First-principles data

Within DFT-r2SCAN, Al2BN3 in P3m1, #156 (remark: without LO-TO splitting) is found to have a highest phonon wavenumber at q = 0 (without LO–TO splitting) of 1182 cm^-1.

Within DFT-PBEsol, Cd2Bi in P6/mmm is found to have a volume of 25 A^3/atom.

MgTiO3 in P4mm, #99 was studied in DFT-PBE (remark: without LO-TO splitting), where its highest phonon wavenumber at q = 0 (without LO–TO splitting) equals 825 cm^-1. Measurements on MgTiO3 (R-3) find a highest zone-centre phonon of 714 cm⁻¹ (powder, 293 K, Raman spectroscopy).

fcc Ni was studied in rVV10, where its bulk elastic modulus equals 191 GPa. Experiment gives it a bulk modulus of 183 GPa (fcc, polycrystal).

Within DFT-PBE, fluorite-type SiO2 in Fm-3m, #225 is found to have an E_f of -1.5 eV per atom. Measurements on SiO2 (low quartz (α-quartz), P3121) find a formation enthalpy of -910.9 kJ/mol (298 K).

half-Heusler YPtBi (-4.5% biaxial strain in the (111) plane) was studied in DFT-PBEsol, where its lowest ω_opt(Γ) (< 0 if imaginary) equals 113.2 cm^-1.

Within SevenNet-l3i5 (machine-learned potential), ZrMoSi4 in P2 is found to have a VRH shear modulus G of 61.09 GPa and a VRH-averaged elastic modulus E of 162.1 GPa.

Within optB88-vdW, hexagonal BN (-3% uniaxial strain along [1-100]) is found to have a calculated Eg^dir of 3.655 eV. In experiments on BN (hexagonal (layered), P63/mmc), the smallest direct gap is 6.42 eV (film, 300 K, photocurrent excitation spectroscopy).